When VPtTe₄ in P2/m, #10 ((100) in-plane biaxial strain of -1.5%) is calculated with DFT-LDA, the net magnetic moment μ is 0.26 μB/atom. We ran PBE+D3(BJ) on CaMgPI in R3m, #160 and found that its mean atomic volume is 25.8 Å³ per atom. When MgCdHg₃S₅ in Imm2, #44 is calculated with DFT (PBEsol), the E_f is -0.53 eV per atom. When Pt in Fm3̄m, #225 is calculated with GFN1-xTB (tight binding), the mean atomic volume is 17.3 Å³ per atom. Measurements on Pt (Fm-3m) find a volume of 15.08 Å³/atom (diffraction). We ran PBE+U on Ca2CdCrO5 in Cc and found that its mean atomic volume is 14.8 Å³ per atom. We ran SevenNet-0 (machine-learned potential) on Ir₂PtNiSi₄ in Pm, #6 and found that its lowest optical phonon frequency at Γ (imaginary shown as negative) is 56.89 1/cm. When ordered Sn₀.₅Ge₀.₅ in Pmna, #53 ((001) in-plane biaxial strain of -0.5%) is calculated with GFN1-xTB (tight binding), the mean atomic volume is 28.2 Å³ per atom. We ran DFT (r2SCAN) on Cu2ZnGeTe4 in I-4 (+0.8% biaxial strain in the (001) plane) and found that its εzz (z normal to the (001) plane) is -0.876 %.